Calculated properties

## WTe2, 2D sheet
optB86b-vdW results
calculated E_g: 0.0 eV

## HgZnAl6 [P4/mmm], -1.2% biaxial strain in the (110) plane
WC results
calculated E_g: 0.0 eV

## tetragonal YbPd2Pb2 [I4/mmm, No. 139], at 3 GPa
r²SCAN results
remark: 4f levels left out
calculated E_g: 0.0 eV

## hexagonal Ru7B3 [P63mc, No. 186]
GGA-PBEsol results
calculated E_g: 0.0 eV
experiment: band gap = 0 eV (a metal, no gap)

## trigonal HfSSe [P3m1, No. 156]
GW (G0W0@PBE) results
calculated E_g: 1.3 eV

## LiNbS3 [R-3c], at 16 GPa
revPBE results
calculated E_g: 0.0 eV

## trigonal VReSTe3 [P3m1, No. 156], at 1 GPa
DFT-LDA results
calculated E_g: 0.0 eV

## monoclinic AuSO3 [P21/m, No. 11]
HSE06@PBE results
calculated E_g: 1.1 eV

## ferrite (Fe), +3% biaxial strain in the (001) plane, other dimensions held
DFT-LDA results
calculated E_g: 0.0 eV
experiment: unstrained Fe (Im-3m): band gap = 0 eV (a metal, no gap)

## cubic K2TeBr6 [Fm-3m, No. 225]
GGA-PBEsol results
calculated E_g: 1.8 eV
experiment: K2TeBr6 (P21/c): optical gap = 2.17 eV (optical)

## TaNbMo2Co12 [P-6m2]
LAK results
remark: doubtful
calculated E_g: 0.0 eV

## tetragonal SmHfSi [I4/mmm, No. 139], at 4 GPa
GGA-PBE results
calculated E_g: 0.0 eV

## tetragonal MgZnTe2 [P-4m2, No. 115]
SCAN results
calculated E_g: 1.9 eV

## monoclinic P2TeO8 [C2/m, No. 12]
r²SCAN results
calculated E_g: 1.5 eV

## monoclinic Al8P3As5 [Pm, No. 6], -2.4% uniaxial strain along [001]
GGA-PBEsol results
calculated E_g: 1.1 eV

## dolomite-type MgB2SnO6
HSE06@PBE results
calculated E_g: 5.4 eV

## orthorhombic AlMoPt2 [Pmm2, No. 25]
r²SCAN+SOC results
calculated E_g: 0.0 eV

## monoclinic Ti4PtNi3Si4 [Pm, No. 6], +2.4% biaxial strain in the (001) plane
GGA-PBEsol results
calculated E_g: 0.0 eV

## rhombohedral Ag2Cu3NiSn2 [R3m, No. 160]
GGA-PBE results
calculated E_g: 0.0 eV

## CoFePBr, 2D sheet
GGA-PBE results
calculated E_g: 0.0 eV

## monoclinic Hf4CN3 [C2/m, No. 12], -1.5% biaxial strain in the (001) plane
optB88-vdW results
calculated E_g: 0.0 eV

## monoclinic TaVO5 [Pm, No. 6], at 15 GPa
r²SCAN results
calculated E_g: 1.4 eV

## cubic Ni2AgSn [Fm-3m, No. 225], +0.8% biaxial strain in the (111) plane
GGA-PBE results
calculated E_g: 0.0 eV

## full-Heusler Rh2MnSi
GGA-PBE results
calculated E_g: 0.0 eV